First-principles data

HSE06 run on monoclinic PdSiSe3 [C2/m, no. 12] finished: calculated smallest direct gap = 2.104 eV
PBE0-1/3 run on monoclinic CdAl4SbAs3Se [Pm, no. 6], +1.5% equibiaxial strain in (100) finished: calculated smallest direct gap = 2.722 eV
LDA (VWN) run on monoclinic Sr2AuSbO6 [C2/m, no. 12] finished: calculated smallest direct gap = 1.867 eV
DD-RSH-CAM run on orthorhombic GeH3Cl [Cmc21, no. 36], at a pressure of 1 GPa finished: calculated smallest direct gap = 7.938 eV
AM05 run on orthorhombic NaAu3ZrSe2S2 [Cmm2, no. 35] finished: calculated smallest direct gap = 0.379 eV
PBEsol+D3(BJ) run on monoclinic CuAgAl2S3Te [Cm, no. 8] finished: calculated smallest direct gap = 0.871 eV
PBEsol run on tetragonal CaNbNO2 [I4/mcm, no. 140] finished: calculated smallest direct gap = 0.693 eV
LDA (VWN) run on cinnabar (HgS) [P3221, no. 154] finished: calculated smallest direct gap = 1.531 eV [measured: band gap = 2.27 eV (roughly, an optical gap, at an unstated temperature)]
RS-DDH run on trigonal SrTiV2O8 [P-3m1, no. 164], initial symmetry P-3 finished: calculated smallest direct gap = 4.257 eV
HSE06 run on triclinic Rb4AuI2Cl [P-1, no. 2] finished: calculated smallest direct gap = 3.746 eV
PBEsol run on PbSnO3 [P4/mbm] finished: calculated smallest direct gap = 2.543 eV [measured: PbSnO3 (Fd-3m): band gap = 2.8 eV (powder, UV-vis diffuse reflectance)]
HSE06 run on Hg4S3Se [P-4m2] finished: calculated smallest direct gap = 0.277 eV
optB88-vdW run on triclinic Ag3AuZn2O8 [P-1, no. 2] finished: calculated smallest direct gap = 0.924 eV
TASK run on monoclinic Cu3AgGa2Al2Te8 [C2, no. 5], +1.6% equibiaxial strain in (001) finished: calculated smallest direct gap = 0.767 eV
r2SCAN-L run on trigonal HfTiSi2C4 [P3m1, no. 156] finished: calculated smallest direct gap = 1.197 eV
HSE06@PBE run on cubic LiTaO3 [Fd-3m, no. 227] finished: calculated smallest direct gap = 4.645 eV [measured: LiTaO3 (R3c): smallest direct gap = 4.9 eV (298 K)]